Computed values

When MgZnMo$_{2}$N$_{4}$ (P$\bar{3}$m1) is calculated with MACE-MPA-0 (machine-learned potential), the energy of formation is -0.5 eV per atom.
We ran BEEF-vdW on AuGeSb (P2$_{1}$3) and found that its energy of formation is 0.1 eV per atom.
We ran r2SCAN on TaAu$_{5}$ (P4/mmm) and found that its energy of formation is -0.1 eV per atom.
When Ti$_{4}$Te$_{3}$SeH$_{4}$I$_{4}$ (R3m) is calculated with r2SCAN+rVV10, the energy of formation is -0.8 eV per atom.
We ran PBEsol on Zr5Si2C3 (R-3m) and found that its energy of formation is -0.9 eV per atom.
We ran HSE06 on Ti$_{8}$Mn$_{3}$Ag (P4/mmm) (remark: doubtful: it includes the strain energy of another functional's geometry) and found that its energy of formation is 0.2 eV per atom.
When In4C2SSe (I-4) is calculated with PBEsol, the energy of formation is 0.2 eV per atom.
We ran r2SCAN on Ir$_{2}$AlIn (P$\bar{3}$m1) and found that its energy of formation is -0.5 eV per atom.
When C$_{18}$H$_{10}$Cl$_{2}$O$_{2}$Te$_{2}$ (P2$_{1}$/c) is calculated with rVV10, the energy of formation is -0.1 eV per atom.
When AgFe$_{2}$SbTe$_{4}$ (Ama2) is calculated with r2SCAN (remark: not the ground state), the energy of formation is 0.1 eV per atom.
We ran PBEsol on Ru$_{4}$IrNi (P3m1) and found that its energy of formation is 0.0 eV per atom.
When Sn$_{3}$Se$_{4}$ (Pbam) is calculated with mBEEF (remark: doubtful: it includes the strain energy of another functional's geometry), the energy of formation is -0.3 eV per atom.
When HgCu$_{2}$SbS$_{4}$ (I$\bar{4}$2m) is calculated with PBEsol, the energy of formation is -0.2 eV per atom.
When Sr$_{2}$ScIn$_{3}$O$_{8}$ (R$\bar{3}$m) is calculated with HSE06, the energy of formation is -2.3 eV per atom.
When Ag$_{2}$ZnSiSe$_{2}$Te$_{2}$ (C2) is calculated with HSE06, the energy of formation is -0.4 eV per atom.
We ran PET-OMAD-S (machine-learned potential) on Y3Rh2CuIn3 (P-62m) and found that its energy of formation is -0.7 eV per atom.
When MgSnS$_{3}$ (C2/c) is calculated with HSE06 (remark: doubtful: it includes the strain energy of another functional's geometry), the energy of formation is -0.8 eV per atom.
We ran PBEsol on Re$_{3}$FePdNi$_{3}$ (P4mm) and found that its energy of formation is 0.1 eV per atom.
We ran WC on AgInTe$_{2}$ (Amm2) (remark: doubtful: it includes the strain energy of another functional's geometry) and found that its energy of formation is -0.1 eV per atom. Experiment gives AgInTe2 (I-42d) a formation enthalpy of -115.1 kJ/mol (powder, 298 K, solid-state EMF at 420-489 K).
We ran r2SCAN on AuGaSnSe$_{4}$ (I$\bar{4}$) and found that its energy of formation is -0.4 eV per atom.
When Al$_{2}$PAs (P1) is calculated with SevenNet-0 (machine-learned potential), the energy of formation is -0.6 eV per atom.
We ran OFR2 on ZrMnPd6 (P4/mmm) and found that its energy of formation is -0.6 eV per atom.
When AsS2 (P21) is calculated with vdW-DF3-opt2, the energy of formation is -0.2 eV per atom.
We ran HSE06 on CaB$_{2}$S$_{4}$ (Cccm) (remark: doubtful: it includes the strain energy of another functional's geometry) and found that its energy of formation is -1.0 eV per atom.